First-principles data

Task: estimate the DFT-LDA result for C$_{2}$H$_{6}$Br$_{2}$SSe in P2$_{1}$/c.
Answer: calculated band gap 2.1 eV

Q: What does HSE give for Zr$_{3}$AlN in Cmcm (+3% uniaxial strain along [010], other dimensions held)?
A: The calculated band gap is 0.0 eV.

Q: What does HISS give for Y$_{3}$Pd$_{4}$As$_{4}$ in Immm (on the lattice of Y3Co4As4)?
A: The calculated band gap is 0.0 eV.

Q: What does BEEF-vdW give for GeSn$_{8}$C in R3m?
A: The calculated band gap is 0.0 eV.

Q: What does HSE give for BaBi$_{2}$Sc$_{2}$O$_{7}$ in R32?
A: The calculated band gap is 4.7 eV.

Task: estimate the HSE result for TiNbSn2As2 in P4mm (+4.5% biaxial strain in the (001) plane, other dimensions held).
Answer: calculated band gap 0.0 eV

Q: What does HSE give for Ga2AsP in Pmc21?
A: The calculated band gap is 1.7 eV.
Measurements on Ga2AsP (alloy, F-43m) find a band gap of 2.0 eV (300 K).

Q: What does WC give for In2GaAlN4 in Amm2 (+1% uniaxial strain along [100], other dimensions held)?
A: The calculated band gap is 0.6 eV.